Computed values

r2SCAN gives Ca4HfN4 (space group Cmcm) a density of 4.29 g/cm³ and a cohesive energy of 4.95 eV/atom.
r2SCAN gives SiO2 (space group R32) (remark: without LO-TO splitting) a top optical phonon of 1164 cm⁻¹. When SiO2 (rutile (stishovite), P42/mnm) is measured, the highest zone-centre phonon is 967 cm⁻¹ (Raman scattering).
r2SCAN gives AlTi2Nb2N5 (space group I4/mmm) a net moment of 0.00 μB per atom.
r2SCAN gives chalcopyrite ZnGeAs2 (space group I-42d) (temperature: 300) a lattice thermal conductivity in its best direction at 300 K by the Boltzmann equation in r2SCAN of 20.21 W/(m K), a mean lattice thermal conductivity with one isotope of each element at 300 K by the Boltzmann equation in r2SCAN of 20.26 W/(m K), a share of the heat-carrying phonons' scattering that is by four-phonon collisions at 300 K by the Boltzmann equation in r2SCAN of 8.2 %, a free path beyond which half of the heat is carried at 300 K by the Boltzmann equation in r2SCAN of 212.9 nm, a lattice thermal conductivity along a at 300 K by the Boltzmann equation in r2SCAN of 19.35 W/(m K) and a lattice thermal conductivity along b at 300 K by the Boltzmann equation in r2SCAN of 19.35 W/(m K). In the lab, it shows a thermal conductivity of 11.3 W/(m K) (298 K).
r2SCAN predicts that Na2BiSbSe4 (space group Cm) has a density of 5.38 g/cm³, an energy above competing phases of 15 meV/atom and a cohesive energy of 2.93 eV/atom.
PBEsol gives V6GaSi (space group Pm-3) a shear modulus of 46 GPa and a Young's modulus of 127 GPa.
HSE06 gives SbAs (space group P63mc) a calculated band gap of 1.86 eV. In experiments on SbAs (R3m), the band gap is 0 eV (metallic, no gap).
HSE06+D3 predicts that Na2Li2SrBi2 (space group R-3m) has a calculated band gap of 1.12 eV.
HSE06 gives PtSiP4 (space group P21/c) a calculated least direct gap of 1.05 eV and a calculated band gap with spin-orbit coupling of 0.43 eV.
r2SCAN+rVV10 gives a (11-23) slab of SiS2F12 (space group R-3m) (remark: perhaps lowered by a distortion) a surface energy of 0.11 J/m².
r2SCAN predicts that a (001) slab of ZnBi2 (space group P41212) has a surface energy of 0.23 J/m².
r2SCAN gives a (130) slab of YNiAl2 (space group Cmcm) (nonmagnetic calculation) a work function of 3.68 eV.